Simulation summary

crystal	symmetry	case	method	remark	result	measured
indium gallium oxide (InGa3O6)	Cm, monoclinic	under biaxial strain of +1.5% in the (001) plane	HSE06@PBE	-	calculated smallest direct gap 3.087 eV	In0.5Ga1.5O3 (alloy, monoclinic beta-Ga2O3 type (dominant), C2/m): band gap = 4.55 eV (film)
TaWCo6 intermetallic	P-6m2, hexagonal	under biaxial strain of +2% in the (10-10) plane	MACE-MPA-0 (machine-learned potential)	-	energy relative to the unstrained structure 12.52 meV atom⁻¹; mean in-plane normal stress in the tension-positive convention 8.092 GPa	-
In3GaO6	R3	-	PBE+D3(BJ)	-	calculated Eg 1.16 eV	-
Fe5Co6Pt2Cu	P4mm	-	r2SCAN	doubtful: it includes the strain energy of another functional's geometry	heat of formation -0.16 eV/atom	-